Simulation summary

Q: What does GFN1-xTB (tight binding) give for GeSi2 in I-4m2 (biaxially strained by +1% in the (001) plane)?
A: The atomic volume is 23.0 Å3/atom.

Q: What does PBE give for AlInO3 in R3c (biaxially strained by +0.5% in the (0001) plane)?
A: The strain along the (0001) plane normal is -0.336 %.

Task: estimate the PBE result for Li6TeO6 in R-3 ((0001) in-plane biaxial strain of +3.6%, no out-of-plane cell relaxation) (remark: doubtful).
Answer: direction-averaged hole mass m_h (harmonic mean) 6.364 m0 and ΔE vs. the undeformed cell 13.03 meV per atom

Task: estimate the PBE result for YAl4N5 in R-3m (+2% biaxial strain in the (10-10) plane).
Answer: c 37.63 Å, mass per unit volume 4.456 g/cm^3, average nearest-neighbor distance ⟨d_NN⟩ 2.086 Å, shortest Y–neighbor distance in the first coordination shell 2.321 Å, maximum first-shell bond length around yttrium 2.338 Å and strain along the (10-10) plane normal -1.060 %

Task: estimate the PET-OMAD-S+D3(BJ) (machine-learned potential) result for Ti2SrBaO6 in Amm2 (uniaxially strained by -4.5% along [001]).
Answer: ΔE vs. the undeformed cell 22.32 meV per atom and applied uniaxial stress (σ > 0 for tension) -14.22 GPa

Task: estimate the LDA result for Sn3S4Se2 in Cm.
Answer: direction-averaged hole mass m_h (harmonic mean) 0.685 m0

Task: estimate the PET-MAD-S 1.6 (machine-learned potential) result for NaCl-type CuO (remark: without LO-TO splitting).
Answer: maximum zone-center phonon frequency (no LO-TO splitting) 375 cm-1
As measured, CuO (monoclinic (tenorite), C2/c) has a highest zone-centre phonon of 625 cm⁻¹ (powder, 300 K, Raman spectroscopy).

Q: What does PET-OMAD-S (machine-learned potential) give for MoTiN2 in P-3m1?
A: The lowest optical phonon frequency at Γ (imaginary shown as negative) is 203.4 cm-1.

Task: estimate the LDA result for Li2AuAgSn2 in P-6m2.
Answer: a-axis lattice constant 4.633 Å, c 5.939 Å, mass per unit volume 8.365 g/cm^3, average nearest-neighbor distance ⟨d_NN⟩ 2.768 Å, shortest Sn–neighbor distance in the first coordination shell 2.675 Å and maximum first-shell bond length around tin 3.063 Å

Task: estimate the r2SCAN result for gamma-VLi3O4 (uniaxially strained by +1.5% along [001]).
Answer: maximum first-shell bond length around oxygen 1.948 Å and average Poisson strain -0.381 %

Task: estimate the PBEsol result for scheelite-type HfGeO4 (biaxially strained by -1.5% in the (001) plane) (remark: doubtful).
Answer: direction-averaged hole mass m_h (harmonic mean) 1.354 m0 and ΔE vs. the undeformed cell 7.666 meV per atom

Task: estimate the vdW-DF2 result for CrO3 in Ama2 (biaxially strained by -1.2% in the (001) plane) (remark: doubtful).
Answer: direction-averaged hole mass m_h (harmonic mean) 2.530 m0